Simulation summary

Formula  Space group  System  experiment  Theory  Remark  Result
BiNbO₄  C2/c, #15  ε_biax = +1% in the (001) plane  unstrained BiNbO4 (phase not stated): band gap 2.6 eV  LC-ωPBE  -  computed band gap 8.8 eV
Ti₂Ag  I4/mmm, #139  uniaxial [001] strain of -1.5%, laterally clamped  -  EAM (force field)  without LO-TO splitting  highest zone-center phonon frequency 251 cm-1
wolframite NiWO₄  -  ε_biax = +1% in the (001) plane  NiWO4 (monoclinic wolframite, P2/c): a = 4.599, c = 4.907 Å (diffraction, on the paper's own axes)  DFT-HSE06  not the ground state  lattice constant a 4.661 Å; lattice constant b 5.729 Å; lattice constant c 4.868 Å; density 7.832 g/cm³; mean distance to the nearest neighbour 1.868 Å; shortest distance from W to its first shell of neighbours 1.791 Å
HfTa₂Mo₃C₆  P4/mmm, #123  -  -  HISS  -  density of states within about 0.4 eV of the Fermi level 0.341 states/eV per atom